Simulation summary

We ran DFT (PBEsol) on Sc1 Ti5 (space group P-62m, #189) and found that its density of states within about 0.2 eV of the Fermi energy is 1.004 states/eV per atom, its G_VRH is 48.65 GPa, its polycrystalline Young's modulus (Hill) is 126.3 GPa, its elastic modulus C11 is 169.3 GPa, its elastic modulus C12 is 70.31 GPa and its elastic modulus C13 is 69.32 GPa. When Ga1 N6 Sc2 Y3 (space group P3m1, #156) is calculated with PET-OMat-S (machine-learned potential), the elastic modulus C44 is 76.74 GPa, the Hill-averaged Poisson ratio is 0.309, the longitudinal wave velocity of the polycrystalline aggregate is 6.961 km s⁻¹, the vt (polycrystal) is 3.662 km s⁻¹ and the Debye temperature (elastic) is 521.0 K. We ran HSE06 hybrid DFT on Al2 Na5 (space group R-3m, #166) and found that its elastic modulus C33 is 47.47 GPa, its elastic modulus C44 is 3.53 GPa, its Hill-averaged Poisson ratio is 0.303, its longitudinal wave velocity of the polycrystalline aggregate is 4.259 km s⁻¹, its vt (polycrystal) is 2.264 km s⁻¹ and its Debye temperature (elastic) is 251.0 K. When ordered Sr0.75Ca0.25AuSb (space group Fmm2, #42) is calculated with PET-OMAD-S (machine-learned potential), the G_VRH is 27.02 GPa, the polycrystalline Young's modulus (Hill) is 69.27 GPa, the highest Gamma-point phonon wavenumber of the calculated cell is 178.6 cm⁻¹, the Hill-averaged Poisson ratio is 0.282, the longitudinal wave velocity of the polycrystalline aggregate is 3.320 km s⁻¹ and the vt (polycrystal) is 1.829 km s⁻¹. When K1 P1 Rb2 (space group Fm-3m, #225) is calculated with DFT (PBEsol), the average volume per atom is 33.9 A^3/atom. We ran DFT (PBEsol) on Cd7 S4 Te3 (space group Imm2, #44) and found that its average volume per atom is 28.4 A^3/atom. When Ba2C2Te (space group C2/m) is calculated with DFT (PBEsol), the min. optical phonon freq. at Γ (imag. as negative) is 63.36 cm⁻¹. When Al2 Ga1 N3 (space group Cmc2_1, #36) is calculated with r2SCAN meta-GGA, the min. optical phonon freq. at Γ (imag. as negative) is 183.2 cm⁻¹, the direction-averaged lattice contribution to the thermal conductivity at 300 K is 112.4 W/(m·K) and the isotropic average of the lattice thermal conductivity tensor at 300 K in the absence of isotopic disorder is 116.7 W/(m·K). We ran HSE12s on Ge1 S5 Sr4 (space group I4, #79) and found that its computed Eg^dir is 3.494 eV and its orientationally averaged effective hole mass (harmonic average) is 1.519 m_0. When CaIn2Si2 (space group P-3m1) is calculated with r2SCAN meta-GGA (remark: doubtful), the basal-plane resistivity due to electron-phonon scattering at 300 K is 48.49 micro-ohm cm, the phonon-limited resistivity along the c axis at 300 K is 79.53 micro-ohm cm, the electron-phonon coupling parameter is 0.184 and the 300 K electron mean free path is 16.18 nm. Experiment gives unstrained BN (F-43m) a volume of 5.91 Å³/atom (diffraction). We ran rev-vdW-DF2 on r-BN (space group R3m) (+1% biaxial strain in the (0001) plane) and found that its average volume per atom is 9.0 A^3/atom. When Sr2PtAu (space group Amm2) is calculated with DFT (PBEsol), the density of states within about 0.2 eV of the Fermi energy is 0.384 states/eV per atom and the mean magnitude of the group velocity on the Fermi surface is 6.007 10⁵ m/s.